- rhombohedral Sr₃TeO₆ (No. 148): DFT-PBEsol mass density 5.436 g/cc, mean nearest-neighbor separation 2.099 angstrom, unit-cell parameter a 6.030 angstrom, c lattice constant 14.16 angstrom, average distance from the Sr site to its 6 nearest neighbors 2.544 angstrom
- tetragonal Pd₂CaAs₂ (No. 139): DFT-PBE mass density 6.868 g/cc, mean nearest-neighbor separation 2.681 angstrom, unit-cell parameter a 4.357 angstrom, c lattice constant 10.26 angstrom, average distance from the Ca site to its 16 nearest neighbors 3.344 angstrom [measured: a = 4.299, c = 10.102 Å]
- cubic TiFe₂O₄ (No. 227): DFT-PBEsol stiffness matrix element C44 53.17 GPa, maximum atom-resolved spin moment 3.348 μB, ν_VRH 0.375, polycrystalline longitudinal sound velocity 7.223 km/s, transverse sound velocity vt of the polycrystalline aggregate 3.227 km/s, elastic Debye temperature θD 494.0 K [measured: longitudinal speed of sound 5.68 km/s (spinel, polycrystal), transverse speed of sound 2.33 km/s (spinel, polycrystal); TiFe2O4 (phase not stated): ordered moment 4.2 μB (for Fe, 4.2 K)]
- tetragonal SnCdSe₂ (No. 99): MACE-MPA-0 (machine-learned potential) (remark: doubtful: it includes the strain energy of another functional's geometry) formation energy -0.3 eV atom⁻¹
- tetragonal Ti₂PbCaO₆ (No. 99), +1.5% uniaxial strain along [110]: DFT-PBEsol calculated Eg^dir 2.315 eV
- SnGe7 (P3m1): GFN1-xTB (tight binding) volume per atom 25 Å3/atom
- rhombohedral As₂STe₂ (No. 160), on the lattice of Sb2STe2: revPBE+D3(BJ) directional harmonic mean hole mass ⟨1/mh*⟩⁻¹ 0.259 mₑ
- body-centered cubic W, +1% biaxial strain in the (001) plane: SCAN average DOS within approximately ±0.2 eV of the Fermi level 0.408 states/eV per atom, mean Fermi speed 8.693 10⁵ m/s
- hexagonal MgCsCl₃, -3% biaxial strain in the (0001) plane: optB88-vdW volume per atom 26 Å3/atom
- trigonal ZrRbCsF₆ (No. 164), -0.75% uniaxial strain along [1-100]: DFT-r2SCAN volume per atom 18 Å3/atom
- cubic Ni₃Fe₈Si₅ (No. 221): DFT-PBE volume per atom 11 Å3/atom
- AlNbC2 (P63mc): DFT-PBEsol (remark: doubtful) volume per atom 13 Å3/atom
- monoclinic Zr₄HfC₂N₃ (No. 8), -1.6% biaxial strain in the (001) plane: DFT-PBE unit-cell parameter a 10.69 angstrom, lattice parameter b 3.224 angstrom, c lattice constant 8.064 angstrom, mass density 8.336 g/cc, mean nearest-neighbor separation 2.276 angstrom, shortest C–neighbor distance in the first coordination shell 2.257 angstrom
- orthorhombic Al₄Co (No. 68): DFT-PBE average DOS within approximately ±0.2 eV of the Fermi level 0.687 states/eV per atom
- K2BiSbO6 (R3), -4.5% biaxial strain in the (10-10) plane, other dimensions held: DFT-PBE calculated band-gap energy 1.8 eV
- CuRh2O4 (Fd-3m), +1.5% uniaxial strain along [110]: DFT-PBEsol volume per atom 11 Å3/atom [measured: unstrained CuRh2O4 (I41/amd): volume 10.76 Å³/atom (295 K, diffraction)]
- monoclinic NiPdPt₂Si₄ (No. 6): DFT-PBE volume per atom 15 Å3/atom
- trigonal CoPd₃Se₂Te₂ (No. 156), +2.4% biaxial strain in the (0001) plane, other dimensions held: DFT-PBE average DOS within approximately ±0.2 eV of the Fermi level 0.772 states/eV per atom, total energy per atom referenced to zero strain 14.91 meV per atom, direction-averaged in-plane stress σip (positive for tension) 4.867 GPa
- MgZnO2 (P3m1), -0.5% uniaxial strain along [1-100]: DFT-PBE volume per atom 12 Å3/atom
- Li7VAs4 (C2/c), +1.2% shear strain between [100] and [010]: DFT-PBEsol me* 1.57 mₑ
- NaLiCu2Se2 (P4mm), -1.5% uniaxial strain along [001]: DFT-PBEsol lowest Γ-point phonon frequency excluding acoustic modes (imaginary reported as negative) 62.56 cm^-1
- monoclinic NiCo₆Fe (No. 6): PET-OMat-S (machine-learned potential) Hill-averaged shear modulus GH 88.42 GPa, Hill-averaged Young's modulus 226.8 GPa
- KBiO2 (P4mm): revPBE+D3(BJ) me* 0.32 mₑ
- trigonal AlCuNi (No. 156): DFT-PBEsol volume per atom 12 Å3/atom
- orthorhombic GaInSc₄Bi₂N₈ (No. 65): SevenNet-0 (machine-learned potential) lowest Γ-point phonon frequency excluding acoustic modes (imaginary reported as negative) -77.48 cm^-1
- Sn₃MgO₄, sheet: HSE06@PBE (remark: doubtful) EA 2.5 eV
- orthorhombic GaAlIn₂P₃As (No. 38): DFT-PBEsol volume per atom 23 Å3/atom
- trigonal YLaTe₃ (No. 156): DFT-PBEsol elastic Debye temperature θD 134.6 K
- CrSiTe₃, sheet: DFT-PBEsol EA 4.6 eV
- NbNiCo2 (P4/mmm): DFT (LDA) (remark: doubtful: it includes the strain energy of another functional's geometry) formation energy -0.3 eV atom⁻¹
- C15 Ni₂Hf: DFT (LDA) average DOS within approximately ±0.2 eV of the Fermi level 0.653 states/eV per atom
- Cu2SSe (P3m1): DFT-PBE volume per atom 19 Å3/atom